Within PBE, SrAl2HfO6 (Imm2) (-4.5% uniaxial strain along [100]) is found to have a unit-cell parameter a of 5.142 Å, a b-axis lattice constant of 7.636 Å, a c-axis lattice parameter of 5.300 Å, a crystallographic density D<sub>x</sub> of 6.640 g/cm^3, an avg. NN distance r<sub>NN</sub> of 1.966 Å and a shortest Sr–X distance (X in the first shell) of 2.314 Å.
anti-CdI2-type Ta<sub>2</sub>C ((0001) biaxial strain, ε = -1%) was studied in PBEsol, where its electronic DOS in a window of about ±0.2 eV centered on the Fermi energy equals 0.229 states/eV per atom, its ΔE vs. the undeformed cell equals 5.422 meV/atom and its mean in-plane stress σ<sub>∥</sub> (positive = tensile) equals -5.939 GPa.
Nb1 Y1 (Cm) (uniaxial strain ε = -3% along [100]) was studied in PBE, where its calculated electronic band gap equals 0.00 eV.
Within PBE, Co1 Fe1 (R-3m) (remark: doubtful: it includes the strain energy of another functional's geometry) is found to have a total energy with respect to the CsCl structure type of 131.8 meV/atom.
Measurements on PbTiO3 (tetragonal, P4mm) find a highest zone-centre phonon of 794 cm⁻¹ (single crystal, A1(LO3) mode, Raman). Within PBEsol, cubic perovskite PbTiO<sub>3</sub> (relaxed from Pm-3m) (remark: without LO-TO splitting) is found to have a top zone-centre optical mode of 487 cm-1.
ordered Sn<sub>0.1</sub>Ge<sub>0.1</sub>Si<sub>0.8</sub> (R3m) was studied in PBEsol, where its formation energy equals 0.08 eV per atom.
HfZrO4 (P-4m2) (+0.8% uniaxial strain along [110]) was studied in LDA, where its V/N equals 10.7 Å³/atom.
When ZnO (P63mc) is measured, the highest zone-centre phonon is 551.7 cm⁻¹ (single crystal, 10 K, inelastic neutron scattering). Within PBE, B3 ZnO (remark: without LO-TO splitting) is found to have a top zone-centre optical mode of 359 cm-1.
When unstrained CdS (P63mc) is measured, the static permittivity is 9.1. Within PBEsol, zinc-blende CdS (uniaxial strain ε = -3% along [001]) (remark: doubtful) is found to have a static relative permittivity of 9.9.
Within PBE, anti-Ruddlesden-Popper Sr<sub>4</sub>Sb<sub>2</sub>O (remark: doubtful) is found to have an average ε<sub>∞</sub> of 9.102 and a long-wavelength refractive index n<sub>∞</sub> averaged over polarisation directions of 3.017.
Within PBEsol, ordered AlAs<sub>0.5</sub>Sb<sub>0.5</sub> (Cm) ((100) biaxial strain, ε = -1.6%) is found to have a calculated direct gap E<sub>g</sub>,dir of 0.581 eV.
Al2 In1 N3 (P3m1) (in the unit cell of InGa<sub>2</sub>N<sub>3</sub>) was studied in LDA, where its avg. NN distance r<sub>NN</sub> equals 1.933 Å and its average distance from the Al site to its 4 nearest neighbors equals 1.950 Å.
ordered Sn<sub>0.5</sub>Si<sub>0.5</sub>O<sub>2</sub> (I-4) was studied in PBE (remark: doubtful), where its hole effective mass m<sub>h</sub>* harmonically averaged over directions equals 4.524 m0.
Cd1 Sn1 Te2 (R-3m) (in the unit cell of PbCdTe<sub>2</sub>) was studied in LDA (VWN), where its electronic DOS in a window of about ±0.2 eV centered on the Fermi energy equals 0.272 states/eV per atom and its average Fermi velocity equals 6.021 10⁵ m/s.
Within r²SCAN, orthorhombic tridymite (SiO<sub>2</sub>) (C222<sub>1</sub>) (uniaxial strain ε = +2% along [010]) (remark: doubtful) is found to have a hole effective mass m<sub>h</sub>* harmonically averaged over directions of 2.708 m0.
Within MACE-MPA-0 (machine-learned potential), Mg6ZnO7 (R-3m) (-1% uniaxial strain along [11-20]) is found to have a V/N of 9.7 Å³/atom.